Sr2AlGeP (P2_1/m), oxygen substitutional on phosphorus by r²SCAN+rVV10 with HSE06 band edges → (+/0) level relative to the valence band maximum 0.67 eV, (+/0) level's depth below the conduction band minimum 0.02 eV
ordered MgSiAs0.5P1.5 (C2) by r²SCAN with HSE06 band edges → p-type Fermi-level pinning energy relative to the valence band maximum 0.30 eV, depth of the n-type pinning level below EC -0.25 eV
CsCeF5(10-1) surface (P2_1/c), terminated by F (out of 3 F) over F, half a layer of F, 2 F, F, CsCeF3, Cs2Ce2F2, CsCeF3, F, 2 F and 3 F, from the bulk band edges by r2SCAN → E_vac − E_CBM 6.1 eV
CH10AlFN2O6P2 (Cmcm), oxygen antisite on the fluorine site by r²SCAN+rVV10 with HSE06 band edges (remark: further charges may be stable) → luminescence band width at 300 K for capture of an electron by the defect with charge 0 0.92 eV
Ag2CO3 (C2/c) by r²SCAN+rVV10 → V/N 12 Å3/atom; vs expt.: Ag2CO3 (P21/m): volume = 12.57 Å³/atom (diffraction)
LaRuSi2(10-1) surface (P2_1/m), terminated by La over Ru by r2SCAN → work function 2.7 eV
Cu2MgSiTe3S (Cm), copper-site vacancy, under the most favorable growth conditions for the defect by r²SCAN+rVV10 with HSE06 band edges → formation energy ΔEf with the Fermi level at the center of the bandgap -0.16 eV
ZnGaAlO4 (Imma) by r2SCAN → shortest Al–O distance 1.91 Å, shortest Zn–O distance 1.96 Å, shortest Ga–O distance 1.98 Å